r2SCAN gives monoclinic Cs₂N₂F (No. 12) a density of 4.021 g/cm^3, a mean NN distance of 2.256 Å, a lattice parameter a of 7.795 Å, a lattice parameter b of 4.237 Å, a unit-cell parameter c of 8.432 Å and a conventional unit-cell parameter β of 111.9 degrees.
MACE-MPA-0+D3(BJ) (machine-learned potential) predicts that C3H5AuClN (P21/m) (at 1 GPa) (remark: without LO-TO splitting) has a highest optical phonon frequency at Γ of 3085 1/cm.
r2SCAN gives LaYSbP (R3m) a bulk modulus of 69 GPa.
LDA predicts that tetragonal ordered Hf₀.₅Zr₀.₅NbGa (No. 107) (remark: doubtful: it includes the strain energy of another functional's geometry) has a total energy with respect to the P4/mmm-ordered phase of -0.015 meV per atom.
r2SCAN gives monoclinic C₁₃H₁₁Br₂N₂Sb (No. 8) a minimum first-shell distance around N of 1.327 Å and a longest N–neighbour distance in the first coordination sphere of 1.354 Å.
HSEsol gives orthorhombic ordered Cd₀.₅Zn₀.₅PbO₂ (No. 44) a theoretical minimum direct energy gap of 2.573 eV.
r2SCAN predicts that orthorhombic USb₂ (No. 62) has a volume of 28.0 A^3/atom. Experimentally, USb2 (P4/nmm) has a volume of 26.59 Å³/atom (diffraction).
OFR2 gives monoclinic Pd₂CrTe₄ (No. 12) (magnetic configuration: parallel) a maximum local spin moment of 2.842 μB.
DD-PBE0 gives Cs6O2ClBr (Cmmm) a theoretical minimum direct energy gap of 2.856 eV.
PET-OMat-S (machine-learned potential) predicts that rock-salt SnS has a volume of 25.0 A^3/atom. Experimentally, it has a volume of 24.39 Å³/atom (diffraction).
PET-OMAD-S (machine-learned potential) predicts that rhombohedral PbZrN₂ (No. 166) (fixed CaZrN₂ cell) has an elastic stiffness c44 of 116.6 GPa, a ν (Hill average) of 0.312, a speed of sound (longitudinal, polycrystalline) of 6.049 km s⁻¹, a polycrystalline transverse sound velocity of 3.159 km s⁻¹ and a θ_D from elastic constants of 447.7 K.
PBEsol predicts that monoclinic MoIr₃Pt₂ (No. 12) has a DOS near E_F (about ±0.2 eV) of 0.873 states/eV per atom, a polycrystalline shear modulus in the Voigt-Reuss-Hill approximation of 180.6 GPa, a polycrystalline Young's modulus (Hill) of 460.3 GPa, a ν (Hill average) of 0.274, a speed of sound (longitudinal, polycrystalline) of 5.349 km s⁻¹ and a polycrystalline transverse sound velocity of 2.982 km s⁻¹.
PBEsol gives tetragonal Fe₅PtCoNi₃ (No. 99) (-0.8% equibiaxial strain in (001)) a net magnetization of 1.68 Bohr magnetons per atom.
WC gives hexagonal Hf₂Co₃Ge (No. 194) a DOS near E_F (about ±0.4 eV) of 0.898 states/eV per atom.
HSE06 gives orthorhombic Y₃Co₃Sn (No. 63) (remark: doubtful: the cell isn't fully relaxed) a DOS near E_F (about ±0.4 eV) of 0.468 states/eV per atom, a DOS spin polarization near E_F of -19.72 % and a maximum local spin moment of 2.027 μB.
SevenNet-l3i5 (machine-learned potential) predicts that Au2AgZn (P4/mmm) has an elastic stiffness c44 of 12.16 GPa and a ν (Hill average) of 0.459.
rVV10 predicts that orthorhombic C₆H₁₁AuCl₂S₃ (No. 19) (under uniaxial strain of +2% in the [001] direction, other dimensions fixed) has an average electron effective mass of 1.84 mₑ.
PBEsol gives trigonal Zr₆C₂N (No. 162) a frequency of the lowest Γ-point optical mode (negative values denote imaginary frequencies) of 158.2 1/cm.
PBEsol predicts that hexagonal CuIn₆Sb₂ (No. 189) (P6̄2m ordering, 42% unlike pairs) has a formation energy per atom of 0.08 eV/atom.
r2SCAN gives monoclinic Ta₂Pd₃Au₄ (No. 12) a mean Ta-site bond distance (CN = 12) of 2.841 Å.
PBEsol gives tetragonal Mn₂Ag₃Al (No. 99) a net magnetization of 1.12 Bohr magnetons per atom.
PBEsol gives trigonal CsAlAsH (No. 156) (+1.6% equibiaxial strain in (0001)) an average electron effective mass of 0.17 mₑ.
r2SCAN gives triclinic Sn₄SiCGe₄ (No. 1) (-1% equibiaxial strain in (001)) a longest Ge–neighbour distance in the first coordination sphere of 2.663 Å and an ε_zz (z normal to the (001) plane) of 0.655 %.
MACE-MPA-0 (machine-learned potential) gives monoclinic Ca₂LaYIn₄Si₄ (No. 12) a volume of 25.0 A^3/atom.
MS0 gives tetragonal MgIn₂SiN₄ (No. 121) (under biaxial strain of +2.4% in the (001) plane, other dimensions fixed) an average electron effective mass of 0.18 mₑ.
PBEsol+U gives tetragonal VSnO₄ (No. 109) (magnetic configuration: parallel) a net magnetization of 0.17 Bohr magnetons per atom.
r2SCAN predicts that tetragonal WTiO₄ (No. 109) (+1.6% equibiaxial strain in (001)) has an elastic strain energy of 6.291 meV per atom and a direction-averaged in-plane stress σ_ip (positive for tension) of 5.825 GPa.
BEEF-vdW predicts that trigonal ZrNbSe₂Te₂ (No. 156) has a volume of 27.4 A^3/atom.
HSE06 predicts that trigonal Ti₃NbSe₃Te₅ (No. 156) has a DOS near E_F (about ±0.4 eV) of 0.228 states/eV per atom.
HSE06 predicts that tetragonal UFe₄Si₄ (No. 87) (+3.6% equibiaxial strain in (001)) (remark: not the ground state) has a DOS near E_F (about ±0.2 eV) of 0.250 states/eV per atom, a DOS spin polarization near E_F of -19.41 % and a maximum local spin moment of 2.502 μB.
HSE06 gives WNb10 (C2/m) (on the lattice of WMo10) a DOS near E_F (about ±0.4 eV) of 0.942 states/eV per atom.
r2SCAN gives tetragonal Ta₅WV₄ (No. 123) a formation energy per atom of 0.01 eV/atom.